tetragonal NbWMoSi<sub>6</sub> (I4mm) by PET-OMat-S (machine-learned potential) => bulk modulus B<sub>0</sub> 193 GPa
Ta2Al3 (P4/m) by DFT-PBEsol => bulk modulus B<sub>0</sub> 154 GPa
hexagonal FePd<sub>9</sub> (P-6m2) by EAM (force field) => bulk modulus B<sub>0</sub> 186 GPa
Laves phase CsBi2 (Fd-3m), on the lattice of RbBi2 by PET-OMat-S (machine-learned potential) => bulk modulus B<sub>0</sub> 34 GPa
Nb2WRuO8 (Cmm2) by PET-OMat-S (machine-learned potential) => bulk modulus B<sub>0</sub> 210 GPa
cubic MnGa<sub>2</sub>O<sub>4</sub> (Fd-3m) by MACE-MPA-0 (machine-learned potential) => bulk modulus B<sub>0</sub> 161 GPa
wurtzite AlN (P6<sub>3</sub>mc) by MACE-MPA-0 (machine-learned potential) => bulk modulus B<sub>0</sub> 176 GPa [expt.: bulk modulus 210.4 GPa (wurtzite, derived from measured elastic constants)]
Co3Cu3Al2 (Fmmm) by EAM (force field) => bulk modulus B<sub>0</sub> 85 GPa
trigonal GeSi<sub>14</sub>C (P3m1) by PET-OMat-S (machine-learned potential) => bulk modulus B<sub>0</sub> 88 GPa
tetragonal LiLaAg<sub>2</sub> (P4/mmm) by PW91 => bulk modulus B<sub>0</sub> 45 GPa
tetragonal Ni<sub>3</sub>Ag<sub>2</sub>Cu<sub>7</sub> (P-4m2) by PET-OMat-S (machine-learned potential) => bulk modulus B<sub>0</sub> 146 GPa
cubic InTe (Pm-3m) by PET-OMat-S (machine-learned potential) => bulk modulus B<sub>0</sub> 35 GPa [expt.: bulk modulus 90.2 GPa (8-coordinate, high-pressure phase)]
V4C3N (Pm-3m) by DFT-PBEsol => bulk modulus B<sub>0</sub> 333 GPa
La3InSi (Pm-3m) by PET-OMat-S (machine-learned potential) => bulk modulus B<sub>0</sub> 33 GPa
orthorhombic ordered Cd<sub>0.5</sub>Hg<sub>0.5</sub>S<sub>0.5</sub>Se<sub>0.5</sub> (Pmm2) by DFT-PBEsol => bulk modulus B<sub>0</sub> 56 GPa
orthorhombic TeSiO<sub>4</sub> (Cmmm) by SevenNet-l3i5 (machine-learned potential) => bulk modulus B<sub>0</sub> 234 GPa
hcp Ag (P63/mmc), started as hcp by PET-OMAD-S (machine-learned potential) => bulk modulus B<sub>0</sub> 115 GPa [expt.: Ag (Fm-3m): bulk modulus 101.2 GPa (single crystal, from literature single-crystal elastic constants)]
In3PAs2 (I-4m2) by DFT (LDA) => bulk modulus B<sub>0</sub> 63 GPa
B2 CdAg by DFT-r2SCAN => bulk modulus B<sub>0</sub> 89 GPa
HfSi4C5 (I-4) by MACE-MPA-0 (machine-learned potential) => bulk modulus B<sub>0</sub> 189 GPa
CaF2-type NiSi<sub>2</sub> by DFT-PBE => bulk modulus B<sub>0</sub> 144 GPa
trigonal ordered Cd<sub>0.25</sub>Zn<sub>0.75</sub>Se (P3m1) by Stillinger-Weber (force field) => bulk modulus B<sub>0</sub> 63 GPa
face-centered cubic Ir by BLYP => bulk modulus B<sub>0</sub> 298 GPa [expt.: bulk modulus 364 GPa]
tetragonal MoCoNi (I4mm) by MACE-MPA-0 (machine-learned potential) => bulk modulus B<sub>0</sub> 184 GPa